crystal	symmetry	system	functional	remark	top zone-centre optical mode [cm^-1]	experiment
TiZr2N	#71	-	PET-MAD-S 1.6 (machine-learned potential)	without LO-TO splitting	638	-
CuBiOTe	P4/nmm	+1.5% uniaxial strain along [100], other dimensions held	PET-MAD-S 1.6 (machine-learned potential)	without LO-TO splitting	373	-
SrCaCd2Sn2	P3m1	on the lattice of SrCaZn2Sn2	r²SCAN	doubtful: it relaxed to a cell whose proportions differ from the given one's by over 8%; without LO-TO splitting	204	-
CaGa2Se4	P-42m	-	PBEsol+D3(BJ)	without LO-TO splitting	290	-
BeZn4Se4Te	#8	-	PET-OMAD-S (machine-learned potential)	without LO-TO splitting	467	-
3R-MoSe2	R3m	+1.5% uniaxial strain along [1-100], other dimensions held	PET-MAD-S 1.6+D3(BJ) (machine-learned potential)	without LO-TO splitting	352	MoSe2 (2H, P63/mmc): highest zone-centre phonon = 353 cm⁻¹ (few layers, film, 2 layers, 300 K, confocal Raman)
YAsTe	#129	at 4.5 gigapascals	HSE	without LO-TO splitting	205	-
CaYLiS3	#12	-	SevenNet-l3i5 (machine-learned potential)	without LO-TO splitting	386	-
Ni5Al3	Cmmm	+1% biaxial strain in the (100) plane	GGA-PBEsol	without LO-TO splitting	403	-
AgCu	#221	-	DFT-LDA	without LO-TO splitting	208	-
Mg6ZnO7	#71	-	GGA-PBEsol	without LO-TO splitting	652	-
TiSnPtSe6	#156	(0001)-plane biaxial strain: +3.6%	rVV10	without LO-TO splitting	225	-